RbNa5Be8O11 (P-1): theory against experiment

Volume
- calculated, r²SCAN: 10.74 Å³/atom
- lab: 10.89 Å³/atom (diffraction)